| Crystal | Symmetry | Case | Functional | Volume per atom [Å³/atom] | experiment |
|---|---|---|---|---|---|
| NaLiY2Se4 | Cm | - | GGA-PBEsol | 23.4 | - |
| Al4Co4Sr3 | I-43m | - | GGA-PBE | 19.9 | - |
| SiO2 | P6222 | - | PBEsol+D3(BJ) | 13.7 | volume = 13.23 Å³/atom (diffraction) |
| InScN2 | P4/mmm | - | PBE+D3(BJ)-ATM | 12.0 | - |
| Ga4NPAs2 | Amm2 | - | GGA-PBEsol | 18.9 | - |
| Y2AgGe2 | P4/mbm | -1% equibiaxial strain in (100) | GGA-PBEsol | 21.1 | - |
| ZnCd3Se4 | Pm | - | r²SCAN | 27.3 | - |
| Ga4AsP3 | P-43m | -1.2% [110] uniaxial strain | GGA-PBE | 21.4 | - |
| PbMg4SiO8 | F-43m | +3% equibiaxial strain in (111) | GGA-PBEsol | 11.2 | - |
| AlInO3 | R32 | +2.25% [0001] uniaxial strain | r²SCAN | 10.7 | - |
| NbTaSc2N4 | P3m1 | +2.4% equibiaxial strain in (11-20) | PET-OMat-S (machine-learned potential) | 11.4 | - |
| In2B | Pnnm | - | PET-MAD-S 1.6 (machine-learned potential) | 19.4 | - |